Calculated properties

PBEsol predicts that Zr4SeS3 (I4mm) has an atomic volume of 18.0 Å³ per atom.
r2SCAN gives a neutral Cu-on-In antisite in tetragonal InCuSiSe4 (I-4, tetragonal) (periodic cell with 35 atoms) a computed widest band gap in the vicinity of the Fermi level of 1.394 eV and a computed E_gap (HOMO-LUMO) of 0.000 eV.
PBEsol gives Al on the Pt site in L12 SnPt3 (Pm-3m, cubic) (substitution level 1/24) a DOS near EF (about ±0.4 eV) of 0.377 states/eV per atom.
HSE06 predicts that P on the N site (site 3 of 3) in tetragonal Ti2CaSrN4 (P4mm, tetragonal) (substitution level 1/16) has a computed widest band gap in the vicinity of the Fermi level of 1.846 eV and a computed E_gap (HOMO-LUMO) of 1.846 eV.
HISS predicts that cubic NiSeS (001) (P213, cubic) (5.7 Å thick film) (remark: doubtful) has an electron affinity of 4.57 eV.
PBEsol predicts that a neutral Co-on-Al antisite in tetragonal Al2Co2RhIrMn2 (P-4m2, tetragonal) (periodic cell with 32 atoms) has an average outward displacement of the defect's nearest neighbors of -0.030 Å and a largest displacement of a host atom of 0.073 Å.
HSE06 gives trigonal PtSrPoO6 (11-20) (P312, trigonal) (8.1 Å thick film) an electron affinity of 5.38 eV.
PBEsol predicts that tetragonal Zn2CoMn (100) (I4/mmm, tetragonal) (7.3 Å thick film) has a DOS near EF (about ±0.2 eV) of 0.462 states/eV per atom, a spin polarization P close to the Fermi level of -20.99 % and a maximum site-projected spin moment of 3.551 μB.
HSE06 gives a neutral Ti-on-Hf antisite in HfTiN2 (R-3m) (28-atom cell, from the pure elements) (remark: doubtful: it includes the strain energy of another functional's geometry) a defect formation energy of -0.09 eV.
r2SCAN gives P on the S site in orthorhombic Hg3SSeTe (Imm2, orthorhombic) (substitution level 1/5) a computed E_gap (HOMO-LUMO) of 0.000 eV.
Measurements on SnO2 (Pbcn) find a band gap of 3.74 eV (film, optical transmission). MVS predicts that Mn on the Sn site in alpha-PbO2-type SnO2 (Pbcn, orthorhombic) (12.5% Mn doping) has a computed widest band gap in the vicinity of the Fermi level of 1.791 eV and a computed E_gap (HOMO-LUMO) of 1.791 eV.
r2SCAN gives perovskite CrInO3 (001) (7.7 Å thick film) (remark: not the ground state) an electron affinity of 4.32 eV.